When cubic K2Sn2O3 in I213 (+1.6% (111) biaxial strain) is calculated with PBEsol, the lattice parameter a is 8.385 Å, the volumetric mass density is 4.098 g cm⁻³, the ⟨dNN⟩ is 2.291 Å, the shortest bond length from K to its first coordination sphere is 2.837 Å, the d_max from K to its first coordination shell is 3.009 Å and the lattice strain Δd/d0 of the (111) planes is -0.724 %. Experiment gives unstrained K2Sn2O3 (rhombohedral, R-3m) a density of 3.98 g/cm³.

We ran PBE on orthorhombic Fe3CoB4 in Imm2 and found that its lattice parameter a is 2.924 Å, its unit-cell edge length b is 2.943 Å, its c-axis lattice parameter is 14.85 Å, its volumetric mass density is 7.011 g cm⁻³, its ⟨dNN⟩ is 1.962 Å and its shortest bond length from B to its first coordination sphere is 1.800 Å.

When tetragonal In4P2AsSb in P-42m is calculated with PBE, the lattice parameter a is 6.181 Å, the c-axis lattice parameter is 6.203 Å, the volumetric mass density is 5.031 g cm⁻³ and the ⟨dNN⟩ is 2.652 Å.

We ran PBEsol on ZnSiN2 in P3m1 and found that its lattice parameter a is 3.044 Å, its c-axis lattice parameter is 5.210 Å, its volumetric mass density is 4.825 g cm⁻³, its ⟨dNN⟩ is 1.781 Å, its shortest bond length from N to its first coordination sphere is 1.654 Å and its d_max from N to its first coordination shell is 2.083 Å.

When PdCr2RuP4 in P-3m1 is calculated with PBE, the lattice parameter a is 3.345 Å, the c-axis lattice parameter is 11.33 Å, the volumetric mass density is 6.585 g cm⁻³, the ⟨dNN⟩ is 2.360 Å, the shortest bond length from P to its first coordination sphere is 2.313 Å and the d_max from P to its first coordination shell is 2.612 Å.

We ran PBE+U on hexagonal Eu3Au8Sn4 in P63mc and found that its lattice parameter a is 9.931 Å and its c-axis lattice parameter is 8.337 Å.

We ran PBE on tetragonal Ag9InSnSb in P4mm and found that its lattice parameter a is 4.237 Å, its c-axis lattice parameter is 12.98 Å, its volumetric mass density is 9.450 g cm⁻³, its ⟨dNN⟩ is 2.995 Å, its shortest bond length from Ag to its first coordination sphere is 2.993 Å and its d_max from Ag to its first coordination shell is 3.071 Å.

We ran PBEsol on rhombohedral TiTa3NbC5 in R3m and found that its lattice parameter a is 3.126 Å, its c-axis lattice parameter is 38.23 Å, its volumetric mass density is 11.46 g cm⁻³, its ⟨dNN⟩ is 2.202 Å, its shortest bond length from Nb to its first coordination sphere is 2.223 Å and its d_max from Nb to its first coordination shell is 2.229 Å.

When ZnHgSSe in Pmm2 (-3% biaxial strain in the (001) plane) is calculated with r²SCAN, the lattice parameter a is 3.920 Å, the unit-cell edge length b is 3.968 Å, the c-axis lattice parameter is 6.097 Å, the volumetric mass density is 6.600 g cm⁻³, the ⟨dNN⟩ is 2.422 Å and the shortest bond length from Zn to its first coordination sphere is 2.345 Å.

When L11 CoPt in R-3m (-3% uniaxial strain along [0001]) is calculated with PBEsol, the lattice parameter a is 2.685 Å, the c-axis lattice parameter is 12.36 Å, the volumetric mass density is 16.41 g cm⁻³, the ⟨dNN⟩ is 2.578 Å, the shortest bond length from Pt to its first coordination sphere is 2.578 Å and the d_max from Pt to its first coordination shell is 2.685 Å. Experiment gives unstrained CoPt (P4/mmm) a density of 15.5 g/cm³ (equiatomic permanent-magnet alloy).

We ran PBE+U on olivine sodium manganese phosphate and found that its lattice parameter a is 10.67 Å, its unit-cell edge length b is 6.416 Å and its c-axis lattice parameter is 5.049 Å. In the lab, NaMnPO4 (Pnma) shows a = 9.088, b = 6.904, c = 5.113 Å (diffraction, on the paper's own axes).

We ran PBE+D3(BJ) on orthorhombic VSClBr in Imm2 and found that its lattice parameter a is 3.545 Å, its unit-cell edge length b is 4.465 Å, its c-axis lattice parameter is 11.34 Å, its volumetric mass density is 3.671 g cm⁻³ and its ⟨dNN⟩ is 2.351 Å.